Computed values

NiY2P (Amm2) was studied in LAK, where its density of states N(E) averaged over approximately EF ± 0.2 eV equals 0.664 states/eV per atom and its Fermi velocity averaged over the Fermi surface equals 2.693 10⁵ m/s.

When unstrained AlAgSe2 (I-42d) is measured, the band gap is 2.55 eV. chalcopyrite AlAgSe2 (+2% uniaxial strain along [100]) was studied in TASK, where its calculated energy band gap equals 2.77 eV.

Within revPBE0, TcCsRb2O4 (I-4) is found to have a calculated energy band gap of 2.95 eV.

Within revTPSS, Al2RhNb (P4/mmm) is found to have a ΔEf of -0.69 eV atom⁻¹.

Within DFT (PBEsol), GaAsO4 (I41/amd) (remark: doubtful: two programs disagree under PBEsol) is found to have a birefringence Δn (ne − no) of 0.178.

Within PET-MAD-S 1.6 (machine-learned potential), GaCa2Ge (Amm2) is found to have a bulk modulus B0 of 44 GPa.

Rb2CsAt3 (P-3m1) (+1% biaxial strain in the (0001) plane, other dimensions held) was studied in DFT (PBEsol) (remark: without LO-TO splitting), where its highest-frequency Γ mode without LO–TO splitting equals 78 cm^-1.

Within r2SCAN meta-GGA, ordered Mg0.5Zn0.5O (Cmmm) (at 1.5 GPa) is found to have a maximum first-shell bond length around zinc of 2.004 Å and a volume change of -1.160 %.

Within PET-OMat-S (machine-learned potential), K2Ga2GeO6 (C2/m) (at 9 GPa) (remark: without LO-TO splitting) is found to have a highest-frequency Γ mode without LO–TO splitting of 605 cm^-1.

Within r2SCAN meta-GGA, Li9NTe3 (Pm-3m) is found to have a ΔEf of -0.97 eV atom⁻¹.

Within HSE06 hybrid DFT, Mo3Ti3Ge2Si (P-62m) is found to have a volume per atom of 15.2 Å³ per atom.

AlCuSO (P2/m) was studied in MACE-MPA-0 (machine-learned potential), where its volume per atom equals 13.5 Å³ per atom.